Computed values

crystal; symmetry; case; experiment; theory; remark; result
MgIr2Al2; P4/mbm, No. 127; -; -; r2SCAN meta-GGA; -; "electric field gradient V_zz at Ir -25.5 ×10²¹ V/m²; EFG asymmetry (Ir) 0.62"
CdSb; Pbca; -; volume = 28.46 Å³/atom (diffraction); revTPSS; -; volume per atom 28.6 A^3/atom
Ca3Au2In3; P-62m; -; -; r2SCAN meta-GGA; -; "size of the Au NMR quadrupolar coupling C_Q 402 MHz; highest pure quadrupole resonance frequency of gold 201 MHz"
Bi(0001) on LaOBr(001) (matlockite structure); -; -; -; r2SCAN+rVV10; -; interfacial separation 2.95 Å
GeBi2Te4 on SnSe2; -; -; -; HSE06 with a spin-orbit shift; -; "theoretical energy gap of the bottom layer 1.452 eV; theoretical energy gap of the top layer 0.532 eV"
Y2IrTe; R3m, No. 160; recoil-free γ-ray resonance absorption by iridium-193; -; r2SCAN+rVV10; -; "quadrupole splitting ΔE_Q of Ir 0.66 mm/s; electric field gradient V_zz at Ir 4.25 ×10²¹ V/m²; EFG asymmetry (Ir) 0.00"
Mn2PtAuSb2; R3m; 197Au Mössbauer spectrum; -; r2SCAN meta-GGA; -; "quadrupole splitting ΔE_Q of Au -0.03 mm/s; electric field gradient V_zz at Au -0.31 ×10²¹ V/m²; EFG asymmetry (Au) 0.00"
YBO2Te; Cmc21, No. 36; calculated at 300 K; -; r2SCAN meta-GGA; -; "intragrain lattice thermal conductivity along a for a grain size of 100 nm 4.2 W/m-K; intragranular κ_lat along the b axis (grain size 100 nm) 1.3 W/m-K; phonon thermal conductivity in the c direction inside one 100 nm grain 8.9 W/m-K"
SrAuIn2; Cmcm; -; -; r2SCAN meta-GGA; -; "size of the Au NMR quadrupolar coupling C_Q 87.9 MHz; highest pure quadrupole resonance frequency of gold 44.1 MHz"
Y3Pt2Zn9; Immm, No. 71; -; -; r2SCAN meta-GGA; -; "electric field gradient V_zz at Pt -19.7 ×10²¹ V/m²; EFG asymmetry (Pt) 0.91"
YZrCo2Zn; Imm2, No. 44; -; -; r2SCAN + spin-orbit coupling; -; "orbital contribution to the Zr magnetic moment with spins oriented along the c axis -0.002 Bohr magnetons; Zr orbital magnetic moment (spin quantization axis along b) -0.001 Bohr magnetons"
Cr2CoRu; Pmmm, No. 47; -; -; r2SCAN meta-GGA; -; "spin-wave stiffness constant D 1470 meV Å²; exchange stiffness constant 34 pJ/m"
pseudo-hollandite TlCr5S8; -; -; Néel temperature = 82 K (powder, magnetic susceptibility), Curie-Weiss temperature = -208 K (powder, magnetic susceptibility); r2SCAN meta-GGA; -; "critical temperature for antiferromagnetic order 100 K; Curie–Weiss temperature -23 K"
Sr2Pd4AuSb3; P-4m2, No. 115; -; -; r2SCAN meta-GGA; -; "EFG asymmetry (Sr) 0.35; size of the Sr NMR quadrupolar coupling C_Q 0.377 MHz; highest pure quadrupole resonance frequency of strontium 0.062 MHz; electric field gradient V_zz at Au 13.1 ×10²¹ V/m²; EFG asymmetry (Au) 0.00"
Li3FeO4; P2/c, No. 13; -; -; r2SCAN + spin-orbit coupling; -; "Fe orbital moment for magnetization along [4 0 −3] 0.004 Bohr magnetons; Fe orbital magnetic moment (spin quantization axis along b) 0.003 Bohr magnetons"
Hf4MnCu; P4/mmm, No. 123; -; -; r2SCAN meta-GGA; -; "Curie temperature (Tc) 607 K; magnetic transition temperature (MFA) 787 K; Curie–Weiss temperature 787 K; total magnon bandwidth W_mag 154 meV"
Rh2WO6; P42/mnm, No. 136; -; -; HSE06 + spin-orbit coupling; -; "Seebeck coefficient S_a of the undoped material at 600 K -640 μV K⁻¹; Seebeck coefficient S_c of the undoped material at 600 K -425 μV K⁻¹"
ordered Ba0.5Sr0.5RhN; P-4m2, No. 115; -; -; r2SCAN meta-GGA; -; visible transmittance T_vis at a film thickness of 10 nm 56 %
V2GaC (0001) (P63/mmc)/Ba2BiSbO6 (10-11) (R-3) interface; -; -; -; r2SCAN+rVV10 with HSE06 band edges; this method failed a lab check: a barrier's change between two metals on one substrate; Schottky barrier Φ_n 0.74 eV
HfGeO4; I41/a; Nb on Hf's site; -; r2SCAN with HSE06 band edges; -; E_c − ε(0/−) 1.05 eV
CaAuInGa; Cmc21, No. 36; recoil-free γ-ray resonance absorption by gold-197; -; r2SCAN meta-GGA; -; "quadrupole splitting ΔE_Q of Au -0.90 mm/s; electric field gradient V_zz at Au -8.29 ×10²¹ V/m²; EFG asymmetry (Au) 0.36"
NaFeMo2O8; C2/c, No. 15; calculated at 300 K; -; r2SCAN+U; -; "median v_g (heat carriers, lowest-κ direction) 1.2 km s⁻¹; median phonon scattering time for heat-carrying modes in the direction of poorest heat conduction 2.6 ps"
NaScCl4; Pbcn, No. 60; valence-band holes; -; r2SCAN + spin-orbit coupling; The holes are so heavy that they may hop rather than move in bands, which the calculation assumes; "maximum power factor divided by relaxation time at 300 K 5.2 ×10¹⁰ W/(m K² s); maximum power factor divided by relaxation time at 600 K 7.2 ×10¹⁰ W/(m K² s)"
LaAu2ZnGa2; P-3m1; -; -; r2SCAN meta-GGA; -; "size of the Au NMR quadrupolar coupling C_Q 95.4 MHz; highest pure quadrupole resonance frequency of gold 47.7 MHz"
MnAuTe2; P21/m; 197Au Mössbauer spectrum; -; r2SCAN+rVV10; -; "quadrupole splitting ΔE_Q of Au -3.63 mm/s; electric field gradient V_zz at Au -34.0 ×10²¹ V/m²; EFG asymmetry (Au) 0.20"
Ba3Fe2MoO9; P-3m1, No. 164; -; -; r2SCAN + spin-orbit coupling; -; "magnetocrystalline anisotropy constant 0.055 MJ/m³; MAE 0.034 meV per magnetic atom"
Na3Ce2MnS6; C2/m, No. 12; -; -; r2SCAN meta-GGA; -; "orbital-resolved DOS at E_F for Ce 5d (eV⁻¹ per Ce atom) 0.006; orbital-resolved DOS at E_F for Ce 4f (eV⁻¹ per Ce atom) 5.11; orbital-resolved DOS at E_F for Mn 3d (eV⁻¹ per Mn atom) 0.006; orbital-resolved DOS at E_F for S 3p (eV⁻¹ per S atom) 0.005"
Co2PdPt4Cu; P4mm, No. 99; -; -; r2SCAN + spin-orbit coupling; -; "orbital contribution to the Pd magnetic moment with spins oriented along the c axis 0.018 Bohr magnetons; orbital contribution to the Cu magnetic moment with spins oriented along the c axis -0.005 Bohr magnetons; m_L(Pd) with spins along the a direction -0.007 Bohr magnetons; m_L(Cu) with spins along the a direction -0.011 Bohr magnetons"
Cs4PaO5; I4, No. 79; -; -; HSE06 hybrid DFT; -; largest sphere-integrated O moment magnitude 0.32 Bohr magnetons
Y5InAl2; I4/mcm, No. 140; -; -; r2SCAN meta-GGA; -; "electric field gradient V_zz at In 2.67 ×10²¹ V/m²; EFG asymmetry (In) 0.00; size of the In NMR quadrupolar coupling C_Q 49.8 MHz; highest pure quadrupole resonance frequency of indium 8.29 MHz"
Sc6Rh5Pt; Cmmm, No. 65; -; -; r2SCAN meta-GGA; -; "electric field gradient V_zz at Pt 1.77 ×10²¹ V/m²; EFG asymmetry (Pt) 0.22"
15R-SiC; R3m, No. 160; CB electrons; -; HSE06 + spin-orbit coupling; -; thermoelectric power at 600 K and a carrier density of 1e+20 cm⁻³ -176 μV K⁻¹